crystal; space group; case; experimental value; method; largest local magnetic moment (spin contribution) [μB]
FeVCrO4; Imma; -; -; PBE+U; 3.720
wolframite-type MnWO₄; -; moments aligned ferromagnetically; MnWO4 (wolframite, monoclinic P2/c): ordered moment 4.5 μB (for Mn, 9 K, neutron diffraction); r2SCAN; 4.422
spinel MnRh₂O₄; -; -; -; TPSS; 4.238
cubic perovskite LaFeO₃; -; -; LaFeO3 (Pnma): ordered moment 3.77 μB (powder, for Fe, time-of-flight neutron diffraction); HSEsol; 4.248